Calculated properties

Task: estimate the DFT-HSE06 result for TaIrZn2 (space group I-4m2).
Answer: calculated widest gap in the density of states around E_F 0.453 eV and calculated HOMO-LUMO gap 0.453 eV

Q: What does DFT-HSE06 give for neutral antisite Se on the S sublattice (next to 4 Cd) in ordered Mg0.25Cd0.75S0.5Se0.5 (space group Amm2) (supercell of 32 atoms)?
A: The calculated widest gap in the density of states around E_F is 2.095 eV and the calculated HOMO-LUMO gap is 2.095 eV.

Q: What does DFT-PBEsol give for N substituting for S (6-fold site) in SrCuInS3 (space group Cmcm) (1 in 18)?
A: The calculated widest gap in the density of states around E_F is 0.645 eV and the calculated HOMO-LUMO gap is 0.000 eV.

Task: estimate the DFT-HSE06 result for a sheet of HfZr2S6.
Answer: calculated widest gap in the density of states around E_F 2.095 eV and calculated HOMO-LUMO gap 2.095 eV

Q: What does DFT-PBEsol give for Se substituting for S (site 2 of 3) in Sr2SiS4 (space group P21/m) (1 in 16)?
A: The calculated widest gap in the density of states around E_F is 2.678 eV and the calculated HOMO-LUMO gap is 2.678 eV.
Experimentally, Sr2SiS4 (P21/m) has an optical gap of 4.35 eV (roughly, the onset of absorption, at an unstated temperature, by diffuse reflectance, on a powder).

Q: What does HISS give for In5AlAs2Sb4 (space group P1)?
A: The calculated widest gap in the density of states around E_F is 0.464 eV and the calculated HOMO-LUMO gap is 0.464 eV.

Task: estimate the DFT-HSE06 result for a substitutional Lu impurity at the Sr site in tetragonal perovskite strontium hafnate (sublattice concentration 1/6).
Answer: calculated widest gap in the density of states around E_F 5.762 eV and calculated HOMO-LUMO gap 0.000 eV
Experimentally, undoped SrHfO3 (cubic perovskite, Pm-3m) has a band gap of 6.1 eV.

Q: What does DFT-HSE06 give for a substitutional Be impurity at the Mg site in magnesium acetylide (space group P4_2/mnm) (25% Be doping) (remark: doubtful: the cell's symmetry or starting geometry may have kept it from a lower structure)?
A: The calculated widest gap in the density of states around E_F is 3.560 eV and the calculated HOMO-LUMO gap is 3.560 eV.

Q: What does DFT-HSE06 give for chalcopyrite copper gallium sulfide?
A: The calculated widest gap in the density of states around E_F is 2.180 eV and the calculated HOMO-LUMO gap is 2.180 eV.
Measurements on CuGaS2 (I-42d) find a band gap of 2.38 eV (chalcopyrite, 298 K).

Q: What does DD-PBE0 give for a neutral native Ag interstitial in LiAgCl2 (space group P-4m2) (supercell of 32 atoms)?
A: The calculated widest gap in the density of states around E_F is 2.802 eV, the calculated HOMO-LUMO gap is 1.975 eV, the total spin moment per cell is 1 μB and the maximum atom-resolved spin moment is 0.136 μB.

Q: What does DFT-HSE06 give for In substituting for Cd (site 3 of 3) in MgCd5Te6 (space group P2) (1 in 10)?
A: The calculated widest gap in the density of states around E_F is 1.280 eV and the calculated HOMO-LUMO gap is 0.000 eV.

Task: estimate the DFT-r2SCAN result for a substitutional B impurity at the Si site (4-fold site) in Ge2SiN4 (space group R3m) (sublattice concentration 1/4).
Answer: calculated widest gap in the density of states around E_F 2.590 eV and calculated HOMO-LUMO gap 0.000 eV

Task: estimate the DD-r2SCANH result for Zn substituting for Ta in M-type GdTaO4 (space group C2/c) (1 in 8).
Answer: calculated widest gap in the density of states around E_F 3.827 eV, calculated HOMO-LUMO gap 0.657 eV, total spin moment per cell 53 μB and maximum atom-resolved spin moment 6.960 μB

Task: estimate the r2SCAN0 result for a neutral Se vacancy (next to 3 Cd and 1 Mg) in MgCd4S3Se2 (space group P1) (30-atom cell).
Answer: calculated widest gap in the density of states around E_F 3.063 eV and calculated HOMO-LUMO gap 3.063 eV

Q: What does DFT-r2SCAN give for a neutral O vacancy (3-fold site) in Cs2U2O7 (space group C2/m) (33-atom cell)?
A: The calculated widest gap in the density of states around E_F is 1.291 eV and the calculated HOMO-LUMO gap is 0.107 eV.

Q: What does DFT-HSE06 give for a substitutional vanadium impurity at the Zr site in K2Li2ZrTe4 (space group C222) (sublattice concentration 1/4) (remark: doubtful: the step to a band edge, which was taken from another method's bands, may not hold here)?
A: The calculated widest gap in the density of states around E_F is 1.809 eV and the calculated HOMO-LUMO gap is 1.809 eV.

Task: estimate the HSEsol result for Ba2CrNbO6 (space group Fm-3m) (remark: not the ground state).
Answer: calculated widest gap in the density of states around E_F 3.290 eV, calculated HOMO-LUMO gap 3.290 eV and maximum atom-resolved spin moment 2.595 μB

Task: estimate the DFT-r2SCAN result for a substitutional P impurity at the O site (site 1 of 4) in monoclinic aluminum niobate (sublattice concentration 1/32).
Answer: calculated widest gap in the density of states around E_F 1.356 eV and calculated HOMO-LUMO gap 1.356 eV

Task: estimate the RS-DDH result for neutral antisite Y on the La sublattice (site 2 of 3) in La3YO6 (space group P-6m2) (supercell of 30 atoms).
Answer: calculated widest gap in the density of states around E_F 4.016 eV and calculated HOMO-LUMO gap 4.016 eV

Task: estimate the DFT-PBEsol result for a neutral P-on-As antisite in In3P2As (space group P63mc) (36-atom cell).
Answer: calculated widest gap in the density of states around E_F 0.229 eV and calculated HOMO-LUMO gap 0.229 eV

Task: estimate the LC-ωPBE result for a neutral Te vacancy defect (site 1 of 3) in WMo2Te6 (space group P-6m2) (supercell of 36 atoms).
Answer: calculated widest gap in the density of states around E_F 4.715 eV and calculated HOMO-LUMO gap 4.715 eV

Task: estimate the DFT-HSE06 result for InBiO4 (space group P2/c).
Answer: calculated widest gap in the density of states around E_F 1.372 eV and calculated HOMO-LUMO gap 1.131 eV

Task: estimate the DFT-HSE06 result for a substitutional Ce impurity at the Ba site in orthorhombic perovskite barium titanate (sublattice concentration 1/6) (remark: doubtful: the moment doesn't fit the electron count, so bands are partly filled on this k-mesh).
Answer: calculated widest gap in the density of states around E_F 2.424 eV, calculated HOMO-LUMO gap 0.000 eV, total spin moment per cell 0.750 μB and maximum atom-resolved spin moment 0.962 μB
In experiments on undoped BaTiO3 (perovskite, P4mm), the band gap is 3.3 eV (approximate).

Task: estimate the HSE12s+SOC result for a substitutional Pb impurity at the Sn site (site 2 of 3) in ordered Sn0.1875Si0.8125 (space group Pm) (sublattice concentration 1/6).
Answer: calculated widest gap in the density of states around E_F 0.280 eV and calculated HOMO-LUMO gap 0.280 eV